Calculated properties

Task: estimate the HSE result for Ce2N2Se in P-3m1.
Answer: a-axis lattice constant 3.900 Å, unit-cell parameter c 6.916 Å, crystallographic density D_x 7.058 g/cm^3, nearest-neighbor distance averaged over all atoms 2.405 Å and smallest interatomic separation 2.242 Å
As measured, Ce2N2Se (P-3m1) has c = 7.048 Å (single crystal, single-crystal X-ray diffraction).

Q: What does GGA-PBEsol give for the (110) face of Ti2NbSb in P4/mmm (9.7 Å thick layer)?
A: The E_surf is 1.54 J/m².

Task: estimate the LDA result for the (101) face of Sc3Au2Cu in P4/mmm (12.6 Å thick layer).
Answer: D(E) averaged from about 0.2 eV below to about 0.2 eV above E_F 0.723 states/eV per atom

Q: What does GGA-PBEsol give for the (10-10) face of MgYAl4 in P-3m1 (4.8 Å thick layer) (remark: doubtful)?
A: The D(E) averaged from about 0.2 eV below to about 0.2 eV above E_F is 0.555 states/eV per atom.

Q: What does r²SCAN+rVV10 give for Nb2W2S5Se3 in P1?
A: The D(E) averaged from about 0.4 eV below to about 0.4 eV above E_F is 0.361 states/eV per atom.

Q: What does PBEsol+SOC give for rock-salt CrN in Fm-3m (remark: not the ground state)?
A: The total magnetic moment per atom is 1.25 Bohr magnetons per atom.

Q: What does GGA-PBEsol give for a Ru atom occupying a Re lattice site in ReSTe in I-4m2 (1-in-8 replacement) (remark: doubtful: the cell isn't fully relaxed)?
A: The substitutional energy is 0.66 eV.

Task: estimate the GGA-PBEsol result for a neutral Zr vacancy in Hf3Zr3NiBi2 in P31m (pure-element reservoirs, 27-atom supercell).
Answer: E_form 2.52 eV

Q: What does r²SCAN+D3(BJ) give for the (110) face of AuO in P21/c (7.8 Å thick layer)?
A: The electron work function is 6.44 eV.

Q: What does HSEsol give for InAl3GaBP6 in Cm (remark: doubtful: it includes the strain energy of another functional's geometry)?
A: The alloy formation enthalpy from the Cm parent compounds InGa4BP6 and InAl4BP6 is 0.165 meV/atom.

Q: What does HSE06+D3(BJ) give for a 2D slab of TaMo3ReS10 in Cm (layer count 2) (remark: doubtful)?
A: The electron affinity is 4.69 eV.

Task: estimate the GGA-PBEsol result for CrB-type ScSi.
Answer: D(E) averaged from about 0.4 eV below to about 0.4 eV above E_F 0.526 states/eV per atom

Q: What does r²SCAN give for TiIrCoAl in P4mm?
A: The a-axis lattice constant is 3.017 Å and the unit-cell parameter c is 5.799 Å.

Q: What does GGA-PBEsol give for the (11-20) surface of SrMg2P2 in P-3m1 (12.8 Å film)?
A: The calculated band gap is 1.60 eV.

Q: What does HSE give for the (010) surface of RuRhPtAl3 in Amm2 (4.2 Å film)?
A: The electron work function is 4.86 eV.

Task: estimate the vdW-DF result for neutral Zn on the Si site (next to 1 Si and 2 Zn) in Y3Zn2Si4 in C2/m (27-atom supercell).
Answer: D(E) averaged from about 0.4 eV below to about 0.4 eV above E_F 0.362 states/eV per atom